tin(IV) oxide (SnO2) (Fd-3m), (001) surface plane, slab thickness = 6.7 Å by HSE06@PBE => valence band maximum below the vacuum level 7.54 eV; vs expt.: SnO2 (rutile, P42/mnm): ionisation energy = 8.5 eV
Cd3 Se1 Te4 Zn2 (11-20) (R3m), slab thickness = 4.4 Å by GGA-PBEsol => valence band maximum below the vacuum level 5.45 eV